How well do first-principles methods describe C2H10N2O8P2Zn2 (C2/c)?

Volume: calculated: r2SCAN+rVV10 9.03 Å³/atom | measured: 9.42 Å³/atom (293 K, diffraction)